r2SCAN+U+rVV10 predicts that MoI3 [R-3, No. 148] has a largest atomic moment of 2.56 μB, a magnetisation of 0.24 T and a lead of parallel spins over the best other order of 1.9 meV per magnetic atom.
r2SCANh predicts that HgSO4 [C2/c, No. 15] has a calculated least direct gap of 3.92 eV and a density of 6.21 g/cm³. Experiment gives HgSO4 (rhombic, Pmn21) a density of 6.47 g/cm³ (293 K).
r2SCAN+U predicts that NiVF4 [Cmmm, No. 65] has a largest atomic moment of 2.26 μB, a magnetisation of 0.16 T and a lead of parallel spins over the best other order of -30 meV per magnetic atom.
GW (G0W0 from r2SCAN) gives GeP2 [Pbam, No. 55] (start: r²SCAN) a calculated band gap of 2.03 eV.
r²SCAN predicts that Fe3Ni5Si6B2 [P1, No. 1] has a volume of 10.2 Å³/atom.
r²SCAN predicts that Mn3Bi2 [Ibam] has an energy of formation of 0.04 eV/atom.
PBE predicts that PbBiO2Br [Cmcm] has a calculated least direct gap of 2.22 eV. Experimentally, PbBiO2Br (alloy, I4/mmm) has a band gap of 2.47 eV (optical absorption edge).
r2SCAN+D3 predicts that CuI [Fm-3m, No. 225] has a density of 6.97 g/cm³ and an energy above competing phases of 208 meV/atom. Measurements on CuI (F-43m) find a density of 5.63 g/cm³ (298 K).
r²SCAN gives ε-Ti2N [P42/mnm] a net moment of 0.00 μB/atom.
r²SCAN predicts that Mn2NiPtSb2 [Amm2, No. 38] has a density of 9.73 g/cm³, an energy above competing phases of 302 meV/atom, a cohesive energy of 3.84 eV/atom and a states at Fermi level of 0.44 per eV per atom.
evGW0 from r2SCAN gives beta-Li3PO4 [Pmn2_1, No. 31] a least direct gap by evGW0 of 10.42 eV. Experimentally, Li3PO4 (Pnma) has an optical gap of 8.16 eV (single crystal, 293 K, optical absorption edge at K = 100 cm-1).
r2SCAN+rVV10 gives Ba3Ca3TlBi2 [P-62m, No. 189] (element: F) a mean binding energy of F in the voids of 5.70 eV per atom, a swelling on filling with F of 1.0 %, a F atoms taken up per formula unit of 1, an energy above rivals once filled with F of 57 meV per atom and a mean binding energy of the F that fills it of 5.70 eV.
r²SCAN gives Ti2PbC MAX phase a net moment of 0.00 μB/atom.
r²SCAN gives Ba2TiO3 [Immm] a density of 5.77 g/cm³, an energy above competing phases of 32 meV/atom, a cohesive energy of 5.73 eV/atom and a states at Fermi level of 0.21 per eV per atom.
HSEsol gives Rb2AlS2I [C2/m, No. 12] a calculated least direct gap of 4.30 eV, a density of 3.08 g/cm³ and an energy above competing phases of 31 meV/atom.
r²SCAN gives Mn5FeSi2 [P-4m2, No. 115] a volume of 11.9 Å³/atom.
r²SCAN gives LaVSb3 [Pbcm, No. 57] a largest atomic moment of 2.09 μB, a magnetisation of 0.00 T, a size of the spin polarisation at Fermi level of 0.0 % and a lead of parallel spins over the best other order of -68 meV per magnetic atom.
r2SCAN+U gives CoZrBr6 [R3, No. 146] (remark: the magnetic order is undecided) a largest atomic moment of 2.67 μB, a magnetisation of 0.00 T and a lead of parallel spins over the best other order of 0.0 meV per magnetic atom.
r²SCAN predicts that PtGeS [R3, No. 146] has an energy above competing phases of -209 meV/atom.
PBE gives Bi2Sb2Te3 [R-3m] a volume of 34.4 Å³/atom.
PBE predicts that Sc2CrIr5B2 [P4/mbm, No. 127] has a net moment of 0.00 μB/atom.
r2SCAN+rVV10 gives BaCdS2 [Pnma] a volume of 26.3 Å³/atom. In experiments on BaCdS2 (Pnma), the volume is 26.38 Å³/atom (diffraction).
r²SCAN gives La2SiCl2 [P-3m1, No. 164] a calculated band gap of 0.54 eV.
r²SCAN gives Cd3Sb5O14 [P1, No. 1] a density of 6.81 g/cm³, a cohesive energy of 3.99 eV/atom and a states at Fermi level of 0.072 per eV per atom.